Simulation summary

copper diphosphide (P2₁/c) (at 300 kelvin) was studied in r2SCAN, where its κ_ph equals 2.9 W m⁻¹ K⁻¹, its isotope-pure lattice thermal conductivity (LTC) equals 2.9 W m⁻¹ K⁻¹, its polycrystalline lattice thermal conductivity (100 nm grain size) equals 1.9 W m⁻¹ K⁻¹, its lattice thermal diffusivity α_L equals 1.3 mm²/s, its C_V equals 2.23 MJ/(m³ K) and its heat-capacity-weighted phonon–phonon linewidth in per cent of frequency equals 3.0. In experiments on it, the thermal conductivity is 4.66 W/(m K) (single crystal, in the basal plane, 300 K, less the electrons' part, steady-state comparative method).
La3FeO6 (Cmc21) (at 600 K) was studied in r2SCAN+U, where its κ_L along a equals 1.7 W m⁻¹ K⁻¹, its b-axis lattice thermal conductivity equals 1.5 W m⁻¹ K⁻¹ and its κ_L along c equals 2.2 W m⁻¹ K⁻¹.
Within r2SCAN, SrPtRuO₆ (P312) (at 600 kelvin) (remark: metallic, and in good metals electrons carry most of the heat; the lattice part leaves out scattering by electrons, so may be too high) is found to have a κ_L along a of 3.4 W m⁻¹ K⁻¹, a b-axis lattice thermal conductivity of 3.4 W m⁻¹ K⁻¹ and a κ_L along c of 1.5 W m⁻¹ K⁻¹.
FeScIrO₆ (P3̄1c) (at 600 kelvin) was studied in r2SCAN+U, where its κ_ph equals 2.8 W m⁻¹ K⁻¹, its isotope-pure lattice thermal conductivity (LTC) equals 2.8 W m⁻¹ K⁻¹, its polycrystalline lattice thermal conductivity (100 nm grain size) equals 2.3 W m⁻¹ K⁻¹, its lattice thermal diffusivity α_L equals 0.79 mm²/s, its C_V equals 3.53 MJ/(m³ K) and its heat-capacity-weighted phonon–phonon linewidth in per cent of frequency equals 4.8.